DFT results

When Al4P2AsSb in #160 is calculated with GFN1-xTB (tight binding), the min. optical phonon freq. at Γ (imag. as negative) is 15.18 cm-1.

When SnGeSi2O8 in #44 (uniaxial ε_[010] = +1.5%, ε_⊥ = 0) is calculated with DFT (PBEsol), the directionally averaged hole effective mass (harmonic mean) is 1.370 mₑ, the strain-induced change in total energy is 2.700 meV/atom and the uniaxial stress σ (positive in tension) is 6.429 GPa.

When InGa3Se2S2 in P3m1 (-2.25% biaxial strain in the (0001) plane, other dimensions held) is calculated with GW (G0W0 from PBE), the calculated direct band gap is 2.296 eV.

We ran DFT (PBE) on W6Mo in #69 ((010) in-plane biaxial strain of -1%) and found that its electronic density of states near the Fermi level (within about 0.2 eV) is 0.485 states/eV per atom, its strain-induced change in total energy is 5.574 meV/atom and its half-trace of the in-plane stress tensor (compression negative) is -5.711 GPa.

We ran HSE06@PBE on ZnSiO3 in #72 and found that its calculated direct band gap is 5.581 eV.

We ran WC+U on AgCuCr2O4 in #12 (shear strain of +6.75% between the [100] and [010] directions) and found that its magnetic moment per atom is 0.75 μB per atom.

We ran PET-MAD-S 1.6 (machine-learned potential) on Ti2SiGe in #12 ((001) in-plane biaxial strain of +2%) (remark: without LO-TO splitting) and found that its highest phonon wavenumber at q = 0 (without LO–TO splitting) is 330 cm-1.

We ran MACE-MPA-0 (machine-learned potential) on TiCu in P3m1 and found that its volume is 14.6 Å³ per atom. Experimentally, TiCu (P4/mmm) has a volume of 14.08 Å³/atom (diffraction).

When PtNiSi2 in #26 ((010) in-plane biaxial strain of +2%) is calculated with DFT (LDA), the volume is 13.4 Å³ per atom.

We ran DFT (PBEsol) on Na2CaOF2 in #123 ((001) in-plane biaxial strain of +0.5%) and found that its lattice constant a is 4.670 Å, its cell length c is 4.547 Å, its mass density is 2.345 g/cm^3, its average nearest-neighbour interatomic distance is 2.274 Å, its minimum first-shell distance around O is 2.274 Å and its longest O bond length in the first coordination shell is 2.335 Å.

We ran DFT (PBE) on HfW3Mo2N6 in #12 ((001) in-plane biaxial strain of -1.2%) and found that its electronic density of states near the Fermi level (within about 0.4 eV) is 0.375 states/eV per atom, its strain-induced change in total energy is 7.024 meV/atom and its half-trace of the in-plane stress tensor (compression negative) is -8.497 GPa.

When galena (PbS) is calculated with rVV10, the volume is 27.4 Å³ per atom. In the lab, it shows a volume of 26.15 Å³/atom (diffraction).